Computed values

compound	space group	method	remark	result	experimental value
Mn₃PdF₈	P2, #3	r2SCAN+U	-	shear modulus 24 GPa; Young's modulus 66 GPa	-
Bi₂NiO₅	P-1, #2	r2SCAN+U+rVV10	-	volume 13.9 Å³/atom	-
(111) Hf₂Si surface	I4/mcm, #140	r²SCAN	-	surface energy 2.42 J/m2	-
(10-13) WAlCN surface	P6₃mc, #186	r²SCAN	may be polar	surface energy 3.06 J/m2	-
Ir	-	r²SCAN	-	calculated band gap 0.00 eV	band gap 0 eV (a metal, no gap)
(0001) TiGeO₃ surface	R-3, #148	r²SCAN	-	surface energy 0.03 J/m2	-
Fe₃Co₄In	Im-3m, #229	r²SCAN	-	net moment 1.87 μB/atom	-
(116) Mn₄RuIr₂Ga surface	I-4m2, #119	r²SCAN	-	surface energy 1.96 J/m2	-
Zn2GaAsN4	I-42m	r²SCAN	-	shear modulus 98 GPa; Young's modulus 249 GPa	-
LiNbO3-type MgTiO₃	-	AFQMC on cohesion (against r2SCAN)	-	correction by AFQMC to the cohesive energy -0.12 eV per atom	-
BeAl2O4	Fd-3m	r²SCAN	-	energy of formation -3.19 eV/atom	BeAl2O4 (Pnma): formation enthalpy -549.4 kcal/mol (298 K)
FeNbO2F4	P-3	r2SCAN+U+rVV10	-	calculated least direct gap 2.83 eV	-